First-principles data

MgGeO3 [P4mm] (at 0.5 GPa) was studied in r²SCAN, where its calculated bandgap energy equals 2.0 eV. In experiments on MgGeO3 (Pbca) at ambient pressure, the optical gap is 5.68 eV (polycrystal, 295 K, diffuse reflectance). Within HSE06, Sc5AlN6 [P3m1] (on the lattice of In5AlN6) is found to have a calculated bandgap energy of 4.1 eV. ordered Ga₀.₇₅Al₀.₂₅As [Cm, monoclinic] was studied in HSE06@PBE, where its calculated bandgap energy equals 1.4 eV. Experimentally, Ga0.75Al0.25As (alloy, F-43m) has a band gap of 1.81 eV (film, 300 K, direct, reflectivity). r-boron nitride was studied in HSE06@PBE, where its calculated bandgap energy equals 5.4 eV. Measurements on it find an optical gap of 5.95 eV (3-layer polytype, 8 K, micro-photoluminescence). Within r²SCANh, LuIn2GaO6 [R3] is found to have a calculated bandgap energy of 3.9 eV. Within PBE, LiDySe₂ [R3̄m, rhombohedral] is found to have a calculated bandgap energy of 0.0 eV. Within GW (G0W0@LDA), rutile TiO2 [P42/mnm] (+3% uniaxial strain along [001], other dimensions held) is found to have a calculated bandgap energy of 3.0 eV. In experiments on unstrained TiO2 (rutile, P42/mnm), the band gap is 3.0 eV (bulk). A sheet of In₆TeS₂Se₃ (biaxial in-plane strain ε = +2.4%) was studied in LAK, where its calculated bandgap energy equals 1.7 eV. Within HSE06@PBE, gallium(II) sulfide [P6₃mc, hexagonal] (same cell size and shape as GaSe) is found to have a calculated bandgap energy of 1.6 eV. In the lab, unstrained GaS (beta polytype, hexagonal, P63/mmc) shows a band gap of 2.59 eV (77 K). TiCrTe2 [P-3m1] was studied in PBE, where its calculated bandgap energy equals 0.0 eV. TaMoS2Se2 [P3m1] (+3% biaxial strain in the (0001) plane) was studied in WC, where its calculated bandgap energy equals 0.0 eV. Within PBE+D3, Cu₆GaBi [Pmm2, orthorhombic] is found to have a calculated bandgap energy of 0.0 eV. Within LDA, Li2TiWF12 [R-3m] (-3% biaxial strain in the (0001) plane) is found to have a calculated bandgap energy of 2.0 eV. IrCo₃GeSi₃ [R3, rhombohedral] (at a pressure of 10 GPa) was studied in r²SCAN, where its calculated bandgap energy equals 0.0 eV. Within PBE+D3(BJ), titanium disulfide [P3̄m1, trigonal] (same cell size and shape as SnS₂) is found to have a calculated bandgap energy of 0.3 eV. When unstrained TiS2 (C6, P-3m1) is measured, the optical gap is 0.7 eV (298 K, Ti1+xS2, x near 0). ordered Zn₀.₅Cd₀.₅In₂Se₄ [C2, monoclinic] was studied in HSE06@PBE, where its calculated bandgap energy equals 1.6 eV. Within PBE, zirconia [P4₂/nmc, tetragonal] (uniaxial strain ε = -1.2% along [001]) is found to have a calculated bandgap energy of 3.9 eV. When unstrained ZrO2 (tetragonal, P42/nmc) is measured, the band gap is 5.8 eV. Within PBEsol0, spinel nickel germanate ((001) biaxial strain, ε = -0.75%) is found to have a calculated bandgap energy of 4.4 eV. ordered HfS₀.₄Se₁.₆ [P3̄m1, trigonal] (P3̄m1-type order, 20% pairs of dissimilar atoms) was studied in WC, where its calculated bandgap energy equals 0.2 eV. As measured, HfS0.4Se1.6 (alloy, CdI2-type layered hexagonal, P-3m1) has a band gap of 1.35 eV (300 K, optical absorption). Within PBE, ordered ZnS₀.₅Se₀.₂₅Te₀.₂₅ [P3m1, trigonal] is found to have a calculated bandgap energy of 0.2 eV. Within RPBE, Hf₃NbN₄ [R3̄m, rhombohedral] is found to have a calculated bandgap energy of 0.0 eV. Pb₆OTe₅ [C2/m, monoclinic] (biaxially strained by +2.4% in the (001) plane, cell otherwise fixed) was studied in PBE, where its calculated bandgap energy equals 0.6 eV. K2NiF4-type strontium orthotitanate (at a pressure of 10 GPa) was studied in PBEsol, where its calculated bandgap energy equals 2.1 eV. As measured, Sr2TiO4 (I4/mmm) at ambient pressure has a band gap of 3.25 eV (powder, photoelectrochemical photocurrent spectrum). Within r²SCAN+rVV10, ordered GeS₀.₂₅Se₀.₂₅Te₀.₅ [Pm, monoclinic] ((001) biaxial strain, ε = -1.6%) is found to have a calculated bandgap energy of 0.2 eV.